First-principles data

r2SCAN+D3(BJ) run on Cs3O2S2Ta (Imm2) finished: calculated band gap = 3.65 eV
HSE06 hybrid DFT run on aluminum orthoniobate (P2/c) finished: calculated band gap = 4.75 eV
HSE06 hybrid DFT run on cubic BaMoO3, (001) plane strained biaxially by +1.2% finished: lowest optical phonon at the zone centre (negative if imaginary) = 138.7 cm⁻¹
HSE06 hybrid DFT run on MgTaCu2 (P4/mmm) finished: lowest optical phonon at the zone centre (negative if imaginary) = 137.1 cm⁻¹
r2SCAN meta-GGA run on BiHf2NaO6 (Imm2), -1% uniaxial deformation along [001] finished: lowest optical phonon at the zone centre (negative if imaginary) = 32.29 cm⁻¹
DFT (PBEsol) run on GaSSe2TeYZn (P1) (remark: without LO-TO splitting) finished: highest zone-center phonon frequency = 348 cm-1
DFT (PBEsol) run on TiPtAu (P4/nmm) finished: formation energy = -0.75 eV/atom
DFT (PBEsol) run on CdZn4S3Te2 (R3m), at 4 GPa finished: calculated smallest direct gap = 0.370 eV
DFT (PBEsol) run on CuAu-ordered copper indium selenide finished: shear modulus (Hill average) = 22.35 GPa, Young's modulus (Hill average) = 60.00 GPa, elastic constant C11 = 101.2 GPa, elastic constant C12 = 35.53 GPa, elastic constant C13 = 54.23 GPa, elastic constant C33 = 81.08 GPa; vs experiment: CuInSe2 (I-42d): shear modulus = 21.81 GPa (polycrystal, 295 K, from pulse-echo speeds of sound); CuInSe2 (chalcopyrite, I-42d): Young's modulus = 68.8 GPa (ultrasound)
DFT (PBEsol) run on AlAs2Ga3P2 (Pmm2) finished: formation energy = -0.39 eV/atom
DFT-LDA run on barium platinate (C2/m) finished: calculated band gap = 1.69 eV
SevenNet-l3i5 (machine-learned potential) run on AlAu (P2_13) finished: formation energy = -0.38 eV/atom; vs experiment: AlAu (phase not stated): formation enthalpy = -18.5 kcal/mol (298 K)
r2SCAN+D3(BJ) run on K2LiAs (R3m) finished: calculated smallest direct gap = 0.812 eV
r2SCAN+D3(BJ) run on BaGa2In2 (I4/mmm) finished: density of states within about 0.2 eV of the Fermi level = 0.214 states/eV per atom
HSE06 hybrid DFT run on FeNb2PtSn2 (I-42d), (100) plane strained biaxially by +1.5% (remark: without LO-TO splitting) finished: highest zone-center phonon frequency = 267 cm-1
PET-OMAD-S (machine-learned potential) run on CuNb2OS5 (P1), +4.5% [010] uniaxial strain, lateral dimensions fixed finished: lowest optical phonon at the zone centre (negative if imaginary) = 89.54 cm⁻¹
DFT-LDA run on AlGaZr6 (P-6m2) finished: density of states within about 0.2 eV of the Fermi level = 0.875 states/eV per atom
DFT (PBEsol) run on NiSbZr (P6_3mc) (remark: without LO-TO splitting) finished: highest zone-center phonon frequency = 212 cm-1
r2SCAN meta-GGA run on Hf2S2Se4Ti (C2) finished: calculated smallest direct gap = 1.013 eV
r2SCAN+rVV10 run on Au3GaLa2 (Pmm2), at the lattice parameters of Sr2Au3Ga finished: density of states within about 0.2 eV of the Fermi level = 0.641 states/eV per atom
PET-OMat-S (machine-learned potential) run on As3Ga2In2Sb (P3m1), (0001) plane strained biaxially by -0.5% finished: energy relative to the unstrained cell = 0.416 meV/atom, mean in-plane stress, positive in tension = -0.471 GPa
SevenNet-l3i5 (machine-learned potential) run on BaMgTe2 (Cmcm) (remark: without LO-TO splitting) finished: highest zone-center phonon frequency = 225 cm-1
HISS run on Pb3S2Se2Zn (R3m) finished: calculated smallest direct gap = 1.519 eV, hole mass (harmonic mean over directions) = 0.877 m_e
DFT (PBEsol) run on Os2SnTi (Fm-3m) finished: formation energy = -0.25 eV/atom